Calculated properties

- PdZn$_{3}$N (space group Pm$\bar{3}$m, #221): SevenNet-l3i5 (machine-learned potential) volume 14 Å³ per atom
- Sn2SSeTe2 (space group P3m1): r2SCAN+rVV10 (remark: doubtful: it relaxed to a cell whose proportions differ from the given one's by over 8%) volume 28 Å³ per atom
- potassium azide (space group R$\bar{3}$m, #166): PET-OMat-S (machine-learned potential) volume 21 Å³ per atom; vs measured: KN3 (I4/mcm): volume 16.62 Å³/atom (diffraction)
- Ba$_{4}$SeS$_{2}$Te (space group Pmmm, #47): DFT (PBEsol) volume 35 Å³ per atom
- ordered In$_{0.25}$Al$_{0.75}$N (space group Amm2, #38): DFT (PBEsol) volume 12 Å³ per atom
- sulphuric acid (space group C2/c, #15), at 1.5 GPa: PET-OMAD-S+D3(BJ) (machine-learned potential) volume 10 Å³ per atom; vs measured: H2SO4 (C2/c) at ambient pressure: volume 11.15 Å³/atom (diffraction)
- MgTlO$_{6}$Br (space group P312, #149): vdW-DF-cx volume 12 Å³ per atom
- L12 PdCu$_{3}$ (space group Pm$\bar{3}$m, #221), at 1.5 GPa: DFT (PBEsol) volume 12 Å³ per atom; vs measured: PdCu3 (Pm-3m) at ambient pressure: volume 12.56 Å³/atom (diffraction)
- InGa$_{4}$P$_{2}$Sb$_{3}$ (space group I$\bar{4}$m2, #119): DFT (r2SCAN) volume 26 Å³ per atom
- NbCrCo (space group Imma, #74), at 12 GPa: DFT (PBEsol) volume 12 Å³ per atom
- InAlN2 (space group R-3m), +0.8% biaxial strain in the (11-20) plane: DFT (r2SCAN) volume 11 Å³ per atom
- Pd$_{5}$Ag (space group P4/mmm, #123): DFT-LDA volume 14 Å³ per atom
- Rh2CdAu3Zn6 (space group I4mm): hybrid DFT (HSE06) volume 15 Å³ per atom
- 1T-HfSe2 (space group P-3m1), -2.4% biaxial strain in the (0001) plane: r2SCAN+D3(BJ) volume 24 Å³ per atom
- KInF$_{2}$Cl$_{2}$ (space group P4/mmm, #123): DFT (r2SCAN) volume 24 Å³ per atom
- YCo$_{4}$Sn (space group Cmmm, #65): HSEsol volume 16 Å³ per atom
- LaAlSeS (space group Pm): hybrid DFT (HSE06) volume 24 Å³ per atom
- RbKAg2Se2 (space group P4mm): DFT (PBEsol) volume 26 Å³ per atom
- YAgSe$_{2}$ (space group Pmm2, #25): DFT (PBEsol) volume 23 Å³ per atom
- TaRuCoZn (space group F-43m): DFT-LDA volume 13 Å³ per atom
- W$_{2}$Nb (space group Cmmm, #65): PET-OMat-S (machine-learned potential) volume 17 Å³ per atom
- HfMo$_{2}$C$_{2}$N (space group P3m1, #156): r2SCAN-L volume 11 Å³ per atom
- Zr$_{8}$Co$_{2}$NiPd (space group P422, #89): mBEEF volume 18 Å³ per atom
- BaCdAgGe2 (space group I-4m2): PET-OMAD-S (machine-learned potential) volume 23 Å³ per atom